Formula	Symmetry	Case	experimental value	Theory	Remark	Highest zone-center phonon [cm⁻¹]
Po1 Se4 Te1	#10	shear strain of +5.4% between the [100] and [010] directions	-	r²SCAN+D3(BJ)	without LO-TO splitting	214
O4 Sc1 V1	#13	under 3 GPa	O4 Sc1 V1 (I41/a) at ambient pressure: highest zone-centre phonon 826.1 cm⁻¹ (powder, Raman)	DFT-r2SCAN	without LO-TO splitting	874
ordered Ga₀.₇₅Al₀.₂₅As₀.₅P₀.₅	#35	-	-	DFT-r2SCAN	without LO-TO splitting	421
Ag2 Hg1 S3 Se1 Sn1	#8	uniaxially strained by -2% along [010]	-	BEEF-vdW	without LO-TO splitting	306
KRhS2	R-3m	-	-	DFT-r2SCAN	without LO-TO splitting	327
Ag1 K2 Li1 Se1 Te1	#24	-	-	DFT-PBEsol	without LO-TO splitting	305
ordered Ga₀.₅Al₀.₂₅In₀.₂₅P	#38	-	-	GFN1-xTB (tight binding)	without LO-TO splitting	361
Ag1 Cd2 Ga1 Te4	#121	-	-	DFT-PBEsol	without LO-TO splitting	194
C3 Hf1 Ti2	#156	-	-	DFT-PBEsol	without LO-TO splitting	681
Ag1 Cl5 Li4	#160	-	-	DFT-PBEsol	without LO-TO splitting	418
As5 Ta3	#63	-	-	DFT-PBEsol	without LO-TO splitting	284
ε-FeSi-type NiSi	-	uniaxially strained by -2.4% along [001]	NiSi (Pnma): highest zone-centre phonon 398 cm⁻¹ (film, Raman scattering at room temperature)	PET-MAD-S 1.6 (machine-learned potential)	without LO-TO splitting	388